DFT results

* 1T-CrTe2, freestanding sheet, 1 layer: r²SCAN+rVV10 magnetic moment 0.8 μB per atom
* CdHgSeTe (space group R3m): PBEsol (remark: doubtful) elastic constant C44 12.07 GPa, Poisson's ratio (Hill average) 0.371, longitudinal speed of sound in a polycrystal 3.018 km/s, transverse speed of sound in a polycrystal 1.368 km/s, elastic Debye temperature 145.6 K
* CdIn4O8Zn (space group F-43m): r2SCAN lattice constant a 9.091 Å
* Bi2S3 (space group C2/m): rev-vdW-DF2 formation energy -0.4 eV per atom; vs experimental value: Bi2S3 (Pnma): formation enthalpy -143.1 kJ/mol (298 K, tabulated standard enthalpy of formation)
* Li2Ga2TeSe3 (space group Fmm2): r²SCAN+rVV10 (remark: doubtful: it includes the strain energy of another functional's geometry) energy of mixing from LiGaSe2 and LiGaTe2 in the P-4m2 structure 9.882 meV/atom
* α-HgI2 (space group P42/nmc), sheet, 2 layers: r²SCAN+D3(BJ) cleavage energy 0.2 J/m²
* tetragonal Si3Ta5, Nb at the Ta position (NbTa) (4-fold site), 10% Nb: WC density of states within about 0.4 eV of the Fermi level 0.368 states/eV per atom
* CuSe (space group Pmmn), freestanding sheet, 1 layer: r²SCAN+rVV10 calculated band gap 0.0 eV